Task: estimate the DFT-r2SCAN result for the (110) surface of Ca2Ti2SnO8 (C2/m) (15.8 Å film).
Answer: average nearest-neighbor distance 1.973 Å, separation of the film's two opposite outermost atomic planes 14.58 Å and minimum atomic pair distance r_min 1.716 Å

Q: What does vdW-DF2 give for a (001)-oriented Au6Sn2Bi surface (C2/c) (film thickness 3.5 Å)?
A: The calculated bandgap energy is 0.00 eV.

Task: estimate the DFT-r2SCAN result for Li18Th9As17Se (R3m).
Answer: calculated largest energy gap near the Fermi level 1.391 eV and calculated occupied-unoccupied gap 0.000 eV

Q: What does r2SCAN0 give for a potassium substitutional on lanthanum in zircon-type LaVO4 (site fraction 1/6)?
A: The calculated largest energy gap near the Fermi level is 3.051 eV and the calculated occupied-unoccupied gap is 2.369 eV.
As measured, undoped LaVO4 (monoclinic monazite, P21/c) has a band gap of 3.5 eV (powder).